* beta′-CuZn, at 8 GPa: PBE+D3 cell volume per atom 12 A^3/atom [experiment: CuZn (Pm-3m) at ambient pressure: volume 12.77 Å³/atom (diffraction)]
* TiWMoC$_2$ (R3m, no. 160): PET-MAD-S 1.6 (machine-learned potential) lowest zone-centre optic mode frequency (negative when imaginary) 92.18 1/cm
* TaMo2 (I4/mmm): DFT (PBEsol) cell volume per atom 16 A^3/atom
* ZrVC$_2$ (R$\bar{3}$m, no. 166): DFT (PBEsol) DOS within ~0.2 eV of E$_F$ 0.432 states/eV per atom, Fermi-surface average of v$_F$ 4.094 10⁵ m/s, intraband plasma frequency ω$_p$ (isotropic average) 4.505 eV, Drude plasma frequency for light polarized in the basal plane 4.167 eV, free-carrier plasma energy in the c direction 5.116 eV, orientationally averaged ρλ figure of merit 11.31 10⁻¹⁶ Ω m²
* La$_4$PSe$_3$ (Pm$\bar{3}$m, no. 221): PET-OMAD-S (machine-learned potential) formation enthalpy -1.8 eV atom⁻¹
* ThCr2Si2-type LaCo$_2$Si$_2$: DFT (PBEsol) B$_0$ 132 GPa
* Ba$_2$CaN$_2$ (I4/mmm, no. 139): DFT (PBEsol) (remark: without LO-TO splitting) highest phonon wavenumber at q = 0 (without LO–TO splitting) 405 1/cm
* zinc-blende CdTe, uniaxial strain ∥ [001]: -1.5%: DFT (PBE) hole conductivity effective mass (directional harmonic mean) 0.131 m₀, ΔE vs. the undeformed cell 0.576 meV/atom, uniaxial stress σ (positive in tension) -0.330 GPa [experiment: unstrained CdTe (F-43m): hole mass 0.72 mₑ (of the heavy hole)]